Simulation summary

## In2Sb2S3Se3 [R3m], -2% biaxial strain in the (0001) plane
rVV10 results
volume per atom: 25.3 Å^3/atom

## AlB5N6 [P3m1, no. 156], +1.5% (0001) biaxial strain
PET-OMAD-S (machine-learned potential) results
volume per atom: 6.8 Å^3/atom

## BiZr2Sb [R3m, no. 160], -2.25% [0001] uniaxial strain
HISS results
volume per atom: 25.1 Å^3/atom

## Pt2Br5ClI2 [Cm, no. 8]
PET-OMAD-S+D3(BJ) (machine-learned potential) results
volume per atom: 25.0 Å^3/atom

## Ag2HgSiTe4 [I-42m]
r2SCAN results
volume per atom: 31.6 Å^3/atom

## h-BN-type magnesium oxide
SG4 results
volume per atom: 11.0 Å^3/atom
measured: MgO (Fm-3m): volume = 9.34 Å³/atom (296 K, diffraction)

## Sn4SSe2Te [Pmm2, no. 25]
HSE06 results
volume per atom: 28.5 Å^3/atom

## Ga3InP2Sb2 [Pm, no. 6]
PET-OMat-S (machine-learned potential) results
volume per atom: 26.6 Å^3/atom

## Sc3IrGa2AlGe2 [Amm2]
PBEsol results
volume per atom: 17.0 Å^3/atom

## ZrBi2BaO6 [R-3, no. 148], pressurized to 1.5 GPa
PBEsol results
volume per atom: 16.8 Å^3/atom

## PbSnCd2Ge2P2As2 [P1, no. 1], -0.8% (100) biaxial strain
MACE-MPA-0 (machine-learned potential) results
volume per atom: 24.8 Å^3/atom

## VNb3Ta2 [R-3m, no. 166]
r²SCAN-L results
volume per atom: 17.7 Å^3/atom

## CsSiS3 [P-1, no. 2], -1.5% [100] uniaxial strain
PBEsol results
volume per atom: 27.3 Å^3/atom

## AgPdLaCa [F-43m, no. 216]
PBEsol results
volume per atom: 23.8 Å^3/atom

## SnMgCl6 [R-3, no. 148]
MACE-MPA-0 (machine-learned potential) results
volume per atom: 25.3 Å^3/atom

## In4TaHf [P4/mmm, no. 123]
PBEsol results
volume per atom: 21.8 Å^3/atom

## ScGd3O [Pm-3m, no. 221], pressurized to 3 GPa
HSE06 results
remark: not the ground state
volume per atom: 23.7 Å^3/atom

## Si7Ge9 [P3m1], +2.4% uniaxial strain along [0001]
Tersoff (force field) results
volume per atom: 21.8 Å^3/atom

## BaCaSr4In2O2 [I4/mmm]
PBEsol results
volume per atom: 27.0 Å^3/atom

## Sr2OBrI [C2/m, no. 12]
SevenNet-l3i5 (machine-learned potential) results
volume per atom: 34.3 Å^3/atom

## ordered Si0.5Sn0.5 [P-6m2, no. 187], +0.8% (0001) biaxial strain
B3PW91 results
volume per atom: 27.5 Å^3/atom

## ZnIn2SnO6 [R3], +2.4% uniaxial strain along [0001]
r²SCAN+rVV10 results
volume per atom: 12.1 Å^3/atom

## Au3Zn [P4/mmm]
r2SCAN results
volume per atom: 16.6 Å^3/atom
measured: Au3Zn (Cmce): volume = 16.26 Å³/atom (diffraction)

## CdHgSSe [P6_3mc, no. 186]
HISS results
volume per atom: 26.9 Å^3/atom